Simulation summary

formula	space group	system	method	cell volume per atom [Å³ per atom]	experiment
GaZrSc	I4mm, no. 107	-	HSE	20.6	-
Ga2Al2PBi3	R3m, no. 160	-	PET-MAD-S 1.6 (machine-learned potential)	29.3	-
Hf2TiS6	P-3m1	+2% biaxial strain in the (0001) plane	rVV10	22.4	-
Hf3TiCN3	Pmmm	-	PET-OMAD-S (machine-learned potential)	11.1	-
Li2O	Fm-3m, no. 225	ε_[001] = +3%, uniaxial	GGA-PBEsol	8.2	unstrained Li2O (Fm-3m): volume 8.22 Å³/atom (diffraction)
ZnSiAs2	R3m, no. 160	biaxially strained by -2% in the (11-20) plane	HSE12	21.3	-
Sn2Mg	P-62m, no. 189	-	PET-OMAD-S (machine-learned potential)	24.5	-
Cd2GeSe4	I-42m, no. 121	biaxially strained by +1.6% in the (001) plane	GGA-PBEsol	27.9	-
Sn3C	P-3m1	-	DFT-LDA	22.7	-
Ca9Te2Se	C2/m	-	r²SCAN	38.9	-
Ru2LaSiAs	I4mm, no. 107	pressure: 6 GPa	DFT-LDA	16.8	-
Ba6Se3TeS2	C2/m, no. 12	biaxially strained by -1% in the (001) plane	PET-OMat-S (machine-learned potential)	36.8	-